First-principles data

r²SCAN+rVV10 run on triclinic C₁₀H₆N₄O₅Zn in P-1, No. 2 finished: dE_g/dP = -26.5 meV/GPa, theoretical band gap volume deformation potential = 0.59 eV, theoretical aV (lowest direct gap) = 0.59 eV, bulk modulus −V(∂P/∂V) = 22.4 GPa
r²SCAN+rVV10 run on LaCuTeS in R-3m finished: dE_g/dP = 2.3 meV/GPa, theoretical band gap volume deformation potential = -0.15 eV, theoretical aV (lowest direct gap) = -0.22 eV, bulk modulus −V(∂P/∂V) = 63.0 GPa
r²SCAN+rVV10 run on orthorhombic AlSbSe₃ in Cmc2₁, No. 36 finished: dE_g/dP = -77.7 meV/GPa, theoretical band gap volume deformation potential = 2.04 eV, theoretical aV (lowest direct gap) = 2.10 eV, bulk modulus −V(∂P/∂V) = 26.2 GPa
r²SCAN+U run on triclinic Ca₂CrTa₂O₈ in P-1, No. 2 finished: dE_g/dP = -96.0 meV/GPa, theoretical band gap volume deformation potential = 7.70 eV, theoretical aV (lowest direct gap) = 7.66 eV, d ln M/d ln V = 0.15, bulk modulus −V(∂P/∂V) = 80.2 GPa
r²SCAN+U run on orthorhombic NiCoFeO₄ in Imma, No. 74 finished: dE_g/dP = -5.2 meV/GPa, theoretical band gap volume deformation potential = 1.04 eV, theoretical aV (lowest direct gap) = 0.17 eV, d ln M/d ln V = 1.01, bulk modulus −V(∂P/∂V) = 200 GPa
r²SCAN+U run on monoclinic Na₂Ni(SO₄)₂·4H₂O in P2₁/c, No. 14 finished: dE_g/dP = 54.6 meV/GPa, theoretical band gap volume deformation potential = -2.17 eV, theoretical aV (lowest direct gap) = -2.72 eV, d ln M/d ln V = -0.01, bulk modulus −V(∂P/∂V) = 39.8 GPa
r2SCAN run on rhombohedral LiCa₃OsO₆ in R-3c, No. 167 finished: dE_g/dP = -13.6 meV/GPa, theoretical band gap volume deformation potential = 1.52 eV, theoretical aV (lowest direct gap) = 1.52 eV, d ln M/d ln V = 0.16, bulk modulus −V(∂P/∂V) = 112 GPa
r²SCAN+rVV10 run on triclinic C₁₀H₁₄Br₂ClN in P-1, No. 2 finished: dE_g/dP = -144 meV/GPa, theoretical band gap volume deformation potential = 1.61 eV, theoretical aV (lowest direct gap) = 1.22 eV, bulk modulus −V(∂P/∂V) = 11.2 GPa
r2SCAN run on Ca2Zr7O16 in R-3 finished: dE_g/dP = 2.5 meV/GPa, theoretical band gap volume deformation potential = -0.46 eV, theoretical aV (lowest direct gap) = 0.75 eV, bulk modulus −V(∂P/∂V) = 185 GPa
r2SCAN run on K2ReF8 in Pnma finished: dE_g/dP = -12.0 meV/GPa, theoretical band gap volume deformation potential = 0.32 eV, theoretical aV (lowest direct gap) = 0.10 eV, d ln M/d ln V = 0.02, bulk modulus −V(∂P/∂V) = 27.1 GPa
r²SCAN+rVV10 run on orthorhombic Ca₂GeSe₃ in Immm, No. 71 finished: dE_g/dP = -23.2 meV/GPa, theoretical band gap volume deformation potential = 1.32 eV, theoretical aV (lowest direct gap) = 0.75 eV, bulk modulus −V(∂P/∂V) = 56.8 GPa
r²SCAN+U+rVV10 run on monoclinic WF₅ in C2/c, No. 15 finished: dE_g/dP = -24.9 meV/GPa, theoretical band gap volume deformation potential = 0.56 eV, theoretical aV (lowest direct gap) = 0.34 eV, d ln M/d ln V = 0.00, bulk modulus −V(∂P/∂V) = 22.4 GPa
r2SCAN run on orthorhombic BeSiN₂ finished: dE_g/dP = -3.7 meV/GPa, theoretical band gap volume deformation potential = 0.86 eV, theoretical aV (lowest direct gap) = 0.69 eV, bulk modulus −V(∂P/∂V) = 236 GPa
r2SCAN run on MgCd3O4 in P-43m finished: dE_g/dP = 4.7 meV/GPa, theoretical band gap volume deformation potential = -0.53 eV, theoretical aV (lowest direct gap) = -1.04 eV, bulk modulus −V(∂P/∂V) = 112 GPa
r²SCAN+rVV10 run on orthorhombic CsSr₂Cl₅ in Immm, No. 71 finished: dE_g/dP = -105 meV/GPa, theoretical band gap volume deformation potential = 2.71 eV, theoretical aV (lowest direct gap) = 2.60 eV, bulk modulus −V(∂P/∂V) = 25.8 GPa
r²SCAN+rVV10 run on chalcopyrite CuInTe₂ finished: dE_g/dP = 65.7 meV/GPa, theoretical band gap volume deformation potential = -3.42 eV, theoretical aV (lowest direct gap) = -3.42 eV, bulk modulus −V(∂P/∂V) = 52.1 GPa [measured: bulk modulus = 45 GPa (at room temperature)]
r²SCAN+rVV10 run on rhombohedral Rb₄HgAs₂ in R-3m, No. 166 finished: dE_g/dP = 110 meV/GPa, theoretical band gap volume deformation potential = -1.73 eV, theoretical aV (lowest direct gap) = -2.31 eV, bulk modulus −V(∂P/∂V) = 15.7 GPa
r²SCAN+rVV10 run on triclinic C₁₂H₂₁NO₄ in P1, No. 1 finished: dE_g/dP = -41.0 meV/GPa, theoretical band gap volume deformation potential = 0.38 eV, theoretical aV (lowest direct gap) = 0.16 eV, bulk modulus −V(∂P/∂V) = 9.4 GPa
r²SCAN+rVV10 run on trigonal Ni₃P₂S₈ in P-3m1, No. 164 finished: dE_g/dP = -9.2 meV/GPa, theoretical band gap volume deformation potential = 0.21 eV, theoretical aV (lowest direct gap) = -0.26 eV, bulk modulus −V(∂P/∂V) = 23.0 GPa
r2SCAN run on trigonal Ag₂Hf(PO₄)₂ in P-3, No. 147 finished: dE_g/dP = 23.2 meV/GPa, theoretical band gap volume deformation potential = -1.62 eV, theoretical aV (lowest direct gap) = -1.94 eV, bulk modulus −V(∂P/∂V) = 69.9 GPa
r2SCAN run on Ag2TeF6 in P42/mnm finished: dE_g/dP = -39.4 meV/GPa, theoretical band gap volume deformation potential = 1.76 eV, bulk modulus −V(∂P/∂V) = 44.7 GPa
r²SCAN+rVV10 run on triclinic Ga₂CrS₄ in P-1, No. 2 finished: dE_g/dP = 33.8 meV/GPa, theoretical band gap volume deformation potential = -1.27 eV, theoretical aV (lowest direct gap) = -0.56 eV, d ln M/d ln V = 0.10, bulk modulus −V(∂P/∂V) = 37.6 GPa
r²SCAN+U run on tetragonal Cs₃NiF₇ in P4/mbm, No. 127 finished: dE_g/dP = -35.2 meV/GPa, theoretical band gap volume deformation potential = 0.94 eV, theoretical aV (lowest direct gap) = 0.95 eV, bulk modulus −V(∂P/∂V) = 26.6 GPa
r2SCAN run on triclinic In₄Sn₃O₁₂ in P1, No. 1 finished: dE_g/dP = 40.0 meV/GPa, theoretical band gap volume deformation potential = -7.32 eV, theoretical aV (lowest direct gap) = -8.29 eV, bulk modulus −V(∂P/∂V) = 183 GPa
r2SCAN run on Ba2InO3F in P4/nmm finished: dE_g/dP = 59.8 meV/GPa, theoretical band gap volume deformation potential = -5.40 eV, theoretical aV (lowest direct gap) = -7.40 eV, bulk modulus −V(∂P/∂V) = 90.3 GPa
r²SCAN+rVV10 run on tetragonal MgCdSe₂ in P-4m2, No. 115 finished: dE_g/dP = 61.7 meV/GPa, theoretical band gap volume deformation potential = -3.22 eV, theoretical aV (lowest direct gap) = -3.22 eV, bulk modulus −V(∂P/∂V) = 52.2 GPa
r²SCAN+rVV10 run on tetragonal AlSb in P4₂/mnm, No. 136 finished: dE_g/dP = 15.0 meV/GPa, theoretical band gap volume deformation potential = -0.77 eV, theoretical aV (lowest direct gap) = 1.92 eV, bulk modulus −V(∂P/∂V) = 51.5 GPa [measured: AlSb (F-43m): pressure slope of the gap = -16 meV/GPa (indirect, Gamma-X); AlSb (zincblende, F-43m): bulk modulus = 58 GPa]
r²SCAN+rVV10 run on vacancy-ordered double perovskite Rb2PdBr6 in Fm-3m finished: dE_g/dP = -119 meV/GPa, theoretical band gap volume deformation potential = 2.25 eV, theoretical aV (lowest direct gap) = 2.17 eV, bulk modulus −V(∂P/∂V) = 18.8 GPa
r2SCAN run on rhombohedral CaZn₂TeO₆ in R3, No. 146 finished: dE_g/dP = 31.9 meV/GPa, theoretical band gap volume deformation potential = -4.30 eV, theoretical aV (lowest direct gap) = -4.38 eV, bulk modulus −V(∂P/∂V) = 135 GPa
r2SCAN run on monoclinic ScMo₂O₇F in P2/c, No. 13 finished: dE_g/dP = -29.2 meV/GPa, theoretical band gap volume deformation potential = 3.28 eV, theoretical aV (lowest direct gap) = -0.44 eV, bulk modulus −V(∂P/∂V) = 112 GPa
r2SCAN run on orthorhombic NdEuCuS₃ in Pnma, No. 62 (remark: 4f levels left out; 4f moments left out) finished: dE_g/dP = -3.4 meV/GPa, theoretical band gap volume deformation potential = 0.24 eV, theoretical aV (lowest direct gap) = 0.22 eV, d ln M/d ln V = 0.05, bulk modulus −V(∂P/∂V) = 71.9 GPa
r2SCAN run on tetragonal La₂TiPdAs₂O₂ in P-4m2, No. 115 finished: dE_g/dP = 3.9 meV/GPa, theoretical band gap volume deformation potential = -0.33 eV, theoretical aV (lowest direct gap) = 0.54 eV, bulk modulus −V(∂P/∂V) = 84.8 GPa